Calculated properties

GGA-PBEsol gives Ni$_{4}$SiGe [No. 187] (on the lattice of Pd4SiGe) an average nearest-neighbor distance of 2.501 angstrom and an average distance from the Ni site to its first coordination shell of 2.734 angstrom.
rev-vdW-DF2 predicts that marcasite-type RuSb$_{2}$ [No. 58] (+2% biaxial strain in the (001) plane, other dimensions held) (remark: without LO-TO splitting) has a highest phonon wavenumber at q = 0 (without LO–TO splitting) of 211 cm-1.
WC predicts that Sn$_{2}$PbBaO$_{6}$ [No. 123] has a computed bandgap of 0.53 eV.
PET-OMat-S (machine-learned potential) gives K$_{3}$As [No. 225] (+2% biaxial strain in the (110) plane, other dimensions held) an energy difference ΔE with respect to the unstrained lattice of 2.696 meV/atom and a ⟨σ$_{∥}$⟩ (tension positive) of 0.596 GPa.
GGA-PBEsol gives S [No. 152] a m$_{h}$* (harmonic average over directions) of 0.863 m_0.
PBEsol+U predicts that rhodochrosite (MnCO3) [No. 167] (remark: not the ground state) has a mean atomic volume of 10.2 Å3/atom. As measured, it has a volume of 10.29 Å³/atom (295 K, diffraction).
GGA-PBEsol predicts that low cristobalite (SiO$_{2}$) (+2% uniaxial strain along [110], other dimensions held) has an electron band mass of 0.55 m_0. When SiO2 (amorphous) is measured, the electron mass is 0.5 m_e (film, tunnelling effective mass, thermally grown thin oxide, Fowler-Nordheim tunnelling).
DFT-LDA predicts that Zn$_{3}$CdS$_{2}$Te$_{2}$ [No. 115] (-0.8% biaxial strain in the (001) plane) has an electron band mass of 0.10 m_0.
r²SCAN predicts that NiTaSi$_{4}$ [No. 166] has an electronic DOS in a window of about ±0.2 eV centered on the Fermi energy of 0.432 states/eV per atom.
rev-vdW-DF2 gives Sn$_{2}$OF$_{2}$ [No. 12] (remark: doubtful: the k-points may have missed a band edge, or a crossing of bands) a m$_{h}$* (harmonic average over directions) of 0.775 m_0.
PET-OMat-S (machine-learned potential) gives AlNi$_{2}$Co [No. 166] a formation energy from the elements of -0.13 eV atom⁻¹.
DFT-LDA predicts that Ga$_{3}$Al$_{2}$Sb$_{3}$Bi$_{2}$ [No. 160] has a computed bandgap of 0.00 eV.
PET-OMat-S (machine-learned potential) predicts that δ-HfN (at 1.5 GPa) has a mean atomic volume of 11.6 Å3/atom. In the lab, HfN (Fm-3m) at ambient pressure shows a volume of 11.53 Å³/atom (diffraction).
GGA-PBEsol predicts that rock-salt BaTe has an isotropic shear modulus μ (Hill approximation) of 18.08 GPa, an aggregate Young's modulus Y (VRH) of 45.69 GPa, a C$_{11}$ of 79.30 GPa, a C$_{12}$ of 8.65 GPa and a C$_{44}$ of 11.15 GPa.
GGA-PBEsol gives rhombohedral GeBiSbTe4 [No. 160] a lattice parameter along the a axis of 4.269 angstrom, a c of 39.60 angstrom, a density ρ of 7.282 g/cm³, an average nearest-neighbor distance of 2.991 angstrom, a shortest center-to-vertex distance in the Te coordination polyhedron of 2.879 angstrom and a d$_{max}$ from Te to its first coordination shell of 3.374 angstrom.
GGA-PBEsol gives SnHfO$_{4}$ [No. 65] (at 8 GPa) a mean atomic volume of 11.9 Å3/atom.
GGA-PBE gives In$_{2}$Sc$_{2}$YN$_{5}$ [No. 166] (+1% biaxial strain in the (11-20) plane) (remark: doubtful) an electron band mass of 0.56 m_0.
GGA-PBE gives CuNdLaO$_{4}$ [No. 107] (-2.4% uniaxial strain along [110]) a net magnetization of 0.40 μB/atom.
MACE-MPA-0 (machine-learned potential) gives a sheet of WReSe4 a lowest optical phonon frequency at Γ (imaginary shown as negative) of 91.20 cm-1.
GGA-PBEsol gives TaNbTi$_{2}$Si$_{4}$ [No. 47] (+0.8% biaxial strain in the (010) plane) (remark: doubtful: the k-mesh, or the interpolation on it, may be too coarse) an electronic DOS in a window of about ±0.2 eV centered on the Fermi energy of 0.546 states/eV per atom.
GGA-PBEsol gives In4GaAlP6 [Cm] (-1.5% uniaxial strain along [100]) a d$_{max}$ from P to its first coordination shell of 2.530 angstrom and an avg. transverse strain ε$_{T}$ of 0.517 %.
DFT-LDA gives CoCuS$_{2}$ [No. 166] (remark: doubtful: it includes the strain energy of another functional's geometry) a formation energy from the elements of -0.36 eV atom⁻¹.
r²SCAN predicts that Ge2Bi2Se5 [Cm] has a m$_{h}$* (harmonic average over directions) of 0.381 m_0.
SevenNet-0 (machine-learned potential) predicts that HgBe7Te8 [Pm] has a bulk modulus B$_{0}$ of 52 GPa.
GGA-PBE gives a 2D sheet of Sn$_{2}$ZrSSe$_{5}$ a computed min. direct gap of 0.706 eV.
PET-OMAD-S+D3(BJ) (machine-learned potential) predicts that wurtzite MgTe (+1.5% biaxial strain in the (10-10) plane) has a mean atomic volume of 32.5 Å3/atom. Measurements on unstrained MgTe (P63mc) find a volume of 33.00 Å³/atom (diffraction).
vdW-DF-C09 predicts that CuCo$_{7}$ [No. 12] (+0.5% uniaxial strain along [001]) has an electronic DOS in a window of about ±0.2 eV centered on the Fermi energy of 1.108 states/eV per atom, an electron spin polarization in an energy window around E$_{F}$ of -71.34 % and a maximum local spin moment of 1.596 μ_B.
PW91 gives a sheet of Bi3SbS6 (remark: doubtful) an electron affinity (EA) of 5.14 eV.
GGA-PBEsol predicts that HfCo2PdSi4 [Pm] (-2.25% biaxial strain in the (010) plane) has an electronic DOS in a window of about ±0.2 eV centered on the Fermi energy of 0.487 states/eV per atom.
PET-OMat-S (machine-learned potential) gives RbCs$_{3}$Cl$_{4}$ [No. 123] a relative energy vs. the Cmmm ordering with 33% heteroatomic pairs of 0.401 meV/atom.
CHGNet 0.3.0 (machine-learned potential) predicts that Fe$_{3}$Y [No. 166] (+1.5% uniaxial strain along [0001]) has an energy difference ΔE with respect to the unstrained lattice of 1.096 meV/atom and a uniaxial stress (tension positive) of 1.651 GPa.
SevenNet-l3i5 (machine-learned potential) gives Lu2O3 [Ia-3] a formation energy from the elements of -3.70 eV atom⁻¹. Experiment gives it a formation enthalpy of -1878.2 kJ/mol (cubic, 298 K).